formula; space group; functional; remark; result; lab value
rhombohedral MnLa2CoO6; -; r2SCAN meta-GGA; without LO-TO splitting; maximum zone-center phonon frequency (no LO-TO splitting) 636 cm-1; MnLa2CoO6 (P21/c): highest zone-centre phonon 642 cm⁻¹ (polycrystal, 295 K, Raman)
Cu3Pt2Co; Pmmm, no. 47; DFT (PBEsol); -; volume per atom 13 Å^3/atom; -